formula & space group & system & experiment & functional & remark & result \\
\hline
chalcopyrite copper gallium selenide & I-42d & vanadium incorporated on the copper sublattice, 1-in-10 replacement & undoped CuGaSe2 (chalcopyrite, I-42d): band gap = 1.68 eV & HSE06 hybrid DFT & - & theoretical maximum gap around the Fermi energy 0.444 eV; theoretical energy gap between occupied and unoccupied states 0.158 eV; net spin magnetic moment per cell 4 μ_B; maximum local spin moment 2.958 μ_B \\
cubic gadolinia & - & lutetium incorporated on the gadolinium sublattice (site 1 of 2), 1-in-16 replacement & undoped Gd2O3 (Ia-3): band gap = 5.2 eV & HSE06 hybrid DFT & - & theoretical maximum gap around the Fermi energy 5.035 eV; theoretical energy gap between occupied and unoccupied states 5.035 eV; net spin magnetic moment per cell 105 μ_B; maximum local spin moment 6.929 μ_B \\
AgGaTe2 & I-42d & Nb substituting for Ag, 12.5% Nb & undoped AgGaTe2 (I-42d): band gap = 1.32 eV & DFT (PBEsol) & - & theoretical maximum gap around the Fermi energy 0.285 eV; theoretical energy gap between occupied and unoccupied states 0.000 eV \\
Zn2CaTeO6 & R3 & fluorine incorporated on the oxygen sublattice (site 1 of 2), 1-in-24 replacement & - & HISS & doubtful & theoretical maximum gap around the Fermi energy 1.968 eV \\
Cu2Rb2STe & Amm2 & - & - & HSE06 hybrid DFT & - & theoretical maximum gap around the Fermi energy 2.449 eV; theoretical energy gap between occupied and unoccupied states 2.449 eV \\
TeSe2 & C2 & - & - & r²SCAN+D3(BJ)-ATM & - & theoretical maximum gap around the Fermi energy 0.864 eV; theoretical energy gap between occupied and unoccupied states 0.864 eV \\
RhKO2 & R-3m & - & - & DD-RSH-CAM & - & theoretical maximum gap around the Fermi energy 4.323 eV; theoretical energy gap between occupied and unoccupied states 4.323 eV \\
ThBaP2O8 & C2/c & neutral vacancy on the oxygen sublattice (site 2 of 4), supercell of 48 atoms & - & HSE06 hybrid DFT & - & theoretical maximum gap around the Fermi energy 5.210 eV; theoretical energy gap between occupied and unoccupied states 5.210 eV \\